At the GGA-PBEsol level, the (010) surface of NiPdGe₂ [Pmc2₁] (12.0 Å thin film) shows a mean nearest-neighbour distance of 2.397 angstrom, a film thickness measured between the outermost atomic centers of 10.71 angstrom and a min. internuclear distance of 2.342 angstrom.
According to SCAN, the (101) surface of YOCl (yttrium oxychloride) [P4/nmm] (6.6 Å thin film) has an electron affinity (EA) of 1.71 eV.
According to r2SCAN meta-GGA, P on the Si site (P_Si) (next to 4 Si) in ordered Sn₀.₁₂₅Si₀.₈₇₅ [P4̄3m] (1/28 substitution) has an energy of substitution of 0.46 eV.
According to GGA-PBE, a neutral S antisite on the Hf site (S_Hf) (site 1 of 4) in ordered Hf₀.₈Ti₀.₂S₀.₄Se₁.₆ [P3m1] (45 atoms per supercell) (remark: doubtful) has an electronic density of states near the Fermi level (within about 0.4 eV) of 0.109 states/eV per atom.
According to PBE0@PBE, pyrite-type magnesium fluoride has a calculated minimum direct energy gap of 9.748 eV. Experiment gives MgF2 (P42/mnm) a band gap of 12.4 eV (reflectance).
At the GGA-PBE level, B on the Si site (B_Si) (site 2 of 4) in Ge₂Si [Pm] (1/8 substitution) shows an energy of substitution of 0.80 eV.
According to MACE-MPA-0 (machine-learned potential), the (112̄0) surface of AgLi₂ [R3m] (7.4 Å thin film) has a γ_surf of 0.56 J m-2.
At the GGA-PBE level, Ag on the Cd site (Ag_Cd) in Cd₂Zr [Fd3̄m] (1/16 substitution) (remark: doubtful) shows an electronic density of states near the Fermi level (within about 0.4 eV) of 1.083 states/eV per atom.